First-principles data

K₃TaO₄ in Pnma; r²SCAN; bulk modulus 35 GPa
CuGa₇Ti₈O₂₈ in P1; HSE; E_f -2.4 eV per atom
BP in P4₂/mnm; r²SCAN; E_f -0.3 eV per atom [measured: BP (F-43m): formation enthalpy = -115 kJ/mol (give or take 0.024, from β-rhombohedral boron and white phosphorus, at 298 K, by fluorine combustion calorimetry)]
MnNi3Al4 in P4/mmm, (103) surface; r²SCAN; electron work function 4.6 eV